| formula | symmetry | case | method | remark | result | experiment |
|---|---|---|---|---|---|---|
| Cs₂La₂SSe₃ | P3m1, No. 156 | (0001) in-plane biaxial strain of +1.5%, no out-of-plane cell relaxation | DFT-r2SCAN | - | lowest optical phonon at the zone centre (negative if imaginary) 29.68 cm⁻¹; mean electronic relative permittivity 4.635; long-wavelength refractive index (mean over directions) 2.153; birefringence (extraordinary less ordinary index) -0.195 | - |
| 2H-niobium disulfide | - | (0001)-plane biaxial strain: +2.4% | BEEF-vdW | - | calculated band gap 0.00 eV | unstrained NbS2 (P63/mmc): band gap = 0 eV (a metal, no gap) |
| SrHgAsI | R3̄m, No. 166 | - | r²SCAN+D3(BJ) | without LO-TO splitting | highest zone-center phonon 170 cm-1 | - |
| Zn3Be3Se5Te | P3m1 | - | DFT-r2SCAN | without LO-TO splitting | highest zone-center phonon 549 cm-1 | - |
| V₃Re₅ | P4/mmm, No. 123 | - | DFT-HSE06 | - | bulk modulus 343 GPa | - |
| Cs3TeO4H | P-43m | - | DFT-HSE06 | - | calculated band gap 2.01 eV | - |
| HfZrGe2O8 | I-4 | - | DFT-r2SCAN | doubtful: it includes the strain energy of another functional's geometry | formation energy -2.87 eV/atom | - |
| CaMnBrCl₅ | P1, No. 1 | - | DFT-HSE06 | - | magnetic moment 0.38 μB/atom | - |